How well do first-principles methods describe Cs8Ga5H15 (Fd-3)?

### Volume
| source | value | notes |
|---|---|---|
| expt. | 23.18 Å³/atom | 298 K, diffraction |
| r2SCAN | 22.99 Å³/atom | calculated |